First-principles data

[GFN1-xTB (tight binding)] AsB8N7 (#42): CBM effective mass = 0.56 m₀
[DFT-PBEsol] Au (#225): volume = 17 Å³ per atom; vs lab value: volume = 16.88 Å³/atom (293 K, diffraction)
[PBEsol+D3] Ga2In2P3Sb (#38): theoretical energy gap = 0.0 eV
[DFT-PBEsol] O3W (#221), biaxial ε_∥ = +2%, (110) plane: lowest zone-centre optic mode frequency (negative when imaginary) = -352.9 cm-1
[DFT-PBEsol] CuS2Sb (#62), sheared by +5.4% between the [100] and [001] axes: theoretical lowest direct band-gap energy E_dir = 0.896 eV; vs lab value: unstrained CuS2Sb (Pnma): smallest direct gap = 1.45 eV (powder, diffuse reflectance)
[DFT-PBEsol] ordered In0.5Al1.5O3 (#146), keeping the GaAl3O6 lattice: theoretical energy gap = 4.1 eV
[DFT-PBEsol] CrHgS4Sr2 (#123), sheared by +3% between the [001] and [100] axes: ⟨d_NN⟩ = 2.479 angstrom, shortest Cr–neighbor distance in the first coordination shell = 2.265 angstrom, longest Cr–X distance (X = first-shell neighbor) = 2.265 angstrom
[DFT-PBE] Al2CoRu (#225), ε_[111] = -0.8%, uniaxial: unit-cell parameter a = 5.861 angstrom, mass density = 7.058 g/cm^3, ⟨d_NN⟩ = 2.519 angstrom, shortest Ru–neighbor distance in the first coordination shell = 2.525 angstrom, longest Ru–X distance (X = first-shell neighbor) = 2.542 angstrom, mean strain normal to the load axis = 0.188 %
[DFT-PBEsol] ordered Cd0.5Zn0.5S (#156), P3m1 atomic arrangement with 38% mixed pairs: E_f = -0.7 eV/atom
[DFT-PBEsol] Cd3HgTe4 (Cm), -1% biaxial strain in the (100) plane: volume = 34 Å³ per atom
[HSEsol] ordered CdS0.5Se0.5 (#123), ε_[001] = +1.6%, uniaxial: theoretical energy gap = 0.2 eV
[DFT-PBE] Ba2Hf3O9Sr (#123) (remark: doubtful): harmonic mean of the directional hole effective masses = 1.257 m₀
[DFT-PBE] C54-Si2Ti, ε_[100] = -1.5%, uniaxial: D(E) averaged from about 0.2 eV below to about 0.2 eV above E_F = 0.380 states/eV per atom, ΔE vs. the undeformed cell = 3.129 meV/atom, uniaxial stress (+ tensile, − compressive) = -4.548 GPa
[DFT (LDA)] C3Ge3Si4Sn2 (#156): D(E) averaged from about 0.4 eV below to about 0.4 eV above E_F = 0.198 states/eV per atom
[MACE-MPA-0 (machine-learned potential)] AuInNiSn (#156): lowest zone-centre optic mode frequency (negative when imaginary) = 82.59 cm-1
[MS2] Mg2PbSSe2 (#36): CBM effective mass = 0.96 m₀
[PBEsol+D3(BJ)] Rb4Si2GeCS2 (Cm), +2.4% uniaxial strain along [100] (remark: doubtful): harmonic mean of the directional hole effective masses = 1.541 m₀
[DFT-PBE] LiMnOS (R3m), at 8 GPa: magnetization M = 0.6 μ_B/atom
[DFT-PBEsol] HgSe2Te4Zn5 (#156): unit-cell parameter a = 4.243 angstrom, lattice parameter c = 20.92 angstrom, mass density = 6.086 g/cm^3, ⟨d_NN⟩ = 2.555 angstrom
[DFT-PBEsol] SnGe6Si (Cm), -1.5% biaxial strain in the (001) plane: D(E) averaged from about 0.2 eV below to about 0.2 eV above E_F = 0.046 states/eV per atom, ΔE vs. the undeformed cell = 4.695 meV/atom, mean in-plane normal stress in the tension-positive convention = -2.081 GPa
[DFT-r2SCAN] K2NbO6Ta (#99), (001)-plane biaxial strain: +2%, cell clamped out of plane (remark: doubtful): CBM effective mass = 0.45 m₀
[DFT-PBE] BeO2Zn (#156): unit-cell parameter a = 2.971 angstrom, lattice parameter c = 5.013 angstrom, mass density = 4.609 g/cm^3, ⟨d_NN⟩ = 1.733 angstrom, shortest Be–neighbor distance in the first coordination shell = 1.594 angstrom, longest Be–X distance (X = first-shell neighbor) = 1.795 angstrom
[DFT-r2SCAN] Cl3CsSc (#194) (remark: doubtful: it includes the strain energy of another functional's geometry): E_f = -2.3 eV/atom
[AM05] hcp Rh (#194): mean Fermi velocity ⟨v_F⟩ = 3.901 10⁵ m/s